formula, symmetry, system, functional, result, measured
SiO2, C2, -0.75% biaxial strain in the (001) plane, PBE, electron band mass 0.58 m_e, "SiO2 (amorphous): electron mass 0.5 m_e (film, tunnelling effective mass, thermally grown thin oxide, Fowler-Nordheim tunnelling)"
HfTaC2, "P4/mmm, tetragonal", -, PBEsol, enthalpy of formation -0.9 eV atom⁻¹, -
PdPb2, I4/mcm, "+1% biaxial strain in the (001) plane, other dimensions held", PBEsol, average DOS within approximately ±0.2 eV of the Fermi level 0.491 states/eV per atom; E(ε) − E(0) 2.364 meV/atom; average in-plane stress (tensile positive) 1.727 GPa, -
Hf2Rh3Zn3, "P4mm, tetragonal", +1.5% biaxial strain in the (001) plane, PBE, average DOS within approximately ±0.2 eV of the Fermi level 0.464 states/eV per atom; E(ε) − E(0) 3.625 meV/atom; average in-plane stress (tensile positive) 2.320 GPa, -
TiGeSi2O8, "P3m1, trigonal", at 20 GPa, HSEsol, computed bandgap energy 6.3 eV, -
Mg2TiGeO6, "R3, rhombohedral", -, HSEsol, computed bandgap energy 4.7 eV, -
CdSnO3, "C2/m, monoclinic", -, HSE06@PBE, computed minimum direct band gap 2.035 eV, CdSnO3 (Pnma): optical gap 3.0 eV (at an unstated temperature)
YTe, "P-6m2, hexagonal", -, PBE, wavenumber of the lowest-lying optical phonon at the Brillouin zone centre (negative if imaginary) 153.2 cm-1, -